tetragonal Li$_2$CaGeO$_4$ (I$\bar{4}$2m), under biaxial strain of +1.5% in the (001) plane by HSEsol → calculated band gap 5.9 eV
rhombohedral NaNCO (R3m) by SCAN → volume 14 Å³/atom; vs experiment: volume = 13.93 Å³/atom (diffraction)
Cr3Si-type Nb$_3$Sb, -2.4% uniaxial strain parallel to [001] by PBEsol → resistivity from phonons at 300 K (in the basal plane) 59.74 μΩ cm, resistivity from phonons at 300 K (along c) 53.79 μΩ cm, electron-phonon coupling constant λ 0.322, electrons' mean free path at 300 K 6.301 nm; vs experiment: unstrained Nb3Sb (Pm-3n): resistivity = 72 μΩ cm (single crystal, 300 K, four-probe ac), resistivity = 70 μΩ cm (single crystal, 295 K, spot-welded leads), electron–phonon coupling constant = 0.3 (polycrystal, by McMillan's formula, McMillan equation)
trigonal CaZn$_2$Sb$_2$ (P$\bar{3}$m1), under biaxial strain of -1% in the (0001) plane by r2SCAN → calculated band gap 0.3 eV; vs experiment: unstrained CaZn2Sb2 (P-3m1): band gap = 0.26 eV (polycrystal, thermal gap from the Seebeck maximum)
tetragonal LuRu$_2$Si$_2$ (I4/mmm), fixed LaRu$_2$Si$_2$ cell by PBE → density of states within about 0.2 eV of the Fermi level 0.516 states/eV per atom
Cu2O (Pn-3m) by r2SCAN → calculated smallest direct gap 0.770 eV; vs experiment: band gap = 2.0 eV (0 K)
RbLuS2 (R-3m) by HSE06 → calculated band gap 3.2 eV; vs experiment: RbLuS2 (R-3m): band gap = 4.0 eV (doped, band edge in photoluminescence excitation)
Pt2Ga3 (P-3m1) by r2SCAN → energy of formation -0.6 eV/atom
Pd (Fm-3m) by PBEsol → elastic constant C44 75.88 GPa, Drude plasma energy (mean over directions) 7.461 eV, resistivity times mean free path, ρλ (mean over directions) 4.083 10⁻¹⁶ Ω m², Poisson's ratio (Hill average) 0.380, longitudinal speed of sound in a polycrystal 4.758 km/s, transverse speed of sound in a polycrystal 2.094 km/s; vs experiment: C44 = 71.2 GPa (0 K, low-temperature limit), plasma energy = 6.5 eV (crystalline, Drude range up to 0.16 eV, damping 0.16 eV, optical), Poisson's ratio = 0.39 (polycrystal, 295 K), longitudinal speed of sound = 4372 m/s, or 4.372 km/s (polycrystal, 293 K), transverse speed of sound = 1.932 km/s (polycrystal, 293 K)
hexagonal Lu (P6$_3$/mmc) by r2SCAN → phonon-limited resistivity at 300 K 51 μΩ cm; vs experiment: resistivity = 58.2 μΩ cm (hexagonal, 290 to 300 K)
hcp Ca (P6$_3$/mmc), starting from the Cmcm structure by PBE → resistivity times mean free path, ρλ (in the basal plane) 27.06 10⁻¹⁶ Ω m², resistivity times mean free path, ρλ (along c) 16.31 10⁻¹⁶ Ω m²
MoRuSi (F-43m) by LDA → bulk modulus 238 GPa